Simulation summary

* Ti5In intermetallic (#189), +1% biaxial strain in the (0001) plane: DFT-HSE06 (remark: without LO-TO splitting) maximum zone-center phonon frequency (no LO-TO splitting) 264 1/cm
* Cl (chlorine) (#64), at 4 GPa: r2SCAN+D3(BJ) (remark: without LO-TO splitting) maximum zone-center phonon frequency (no LO-TO splitting) 489 1/cm; vs measured: Cl (Cmce) at ambient pressure: highest zone-centre phonon 539 cm⁻¹ (Raman spectroscopy)
* In3P2As (#119): DFT (LDA) (remark: without LO-TO splitting) maximum zone-center phonon frequency (no LO-TO splitting) 324 1/cm
* SnSiGe2 (P3m1), +3% uniaxial strain along [1-100]: DFT-r2SCAN (remark: without LO-TO splitting) maximum zone-center phonon frequency (no LO-TO splitting) 385 1/cm
* KInO2 (P63/mmc), +2% biaxial strain in the (11-20) plane: DFT (LDA) (remark: without LO-TO splitting) maximum zone-center phonon frequency (no LO-TO splitting) 507 1/cm
* NbPd2Al intermetallic (#123), at 8 GPa: DFT-r2SCAN (remark: without LO-TO splitting) maximum zone-center phonon frequency (no LO-TO splitting) 338 1/cm
* SnSi3CGe3 (#38): DFT-PBEsol (remark: without LO-TO splitting) maximum zone-center phonon frequency (no LO-TO splitting) 640 1/cm
* NiCoGe2Si2 (#166): DFT-HSE06 (remark: without LO-TO splitting) maximum zone-center phonon frequency (no LO-TO splitting) 336 1/cm
* Zn2P (Fm-3m): PET-OMat-S (machine-learned potential) (remark: without LO-TO splitting) maximum zone-center phonon frequency (no LO-TO splitting) 210 1/cm
* magnesium cadmium zinc oxide (Mg2CdZnO4) (#111): PBEsol+U (remark: without LO-TO splitting) maximum zone-center phonon frequency (no LO-TO splitting) 519 1/cm
* AgCaSeBr (#166): HSE06+D3 (remark: without LO-TO splitting) maximum zone-center phonon frequency (no LO-TO splitting) 243 1/cm
* ZnO (zinc oxide) (#156), -2.4% biaxial strain in the (0001) plane: DFT-PBEsol (remark: without LO-TO splitting) maximum zone-center phonon frequency (no LO-TO splitting) 568 1/cm; vs measured: unstrained ZnO (P63mc): highest zone-centre phonon 551.7 cm⁻¹ (single crystal, 10 K, inelastic neutron scattering)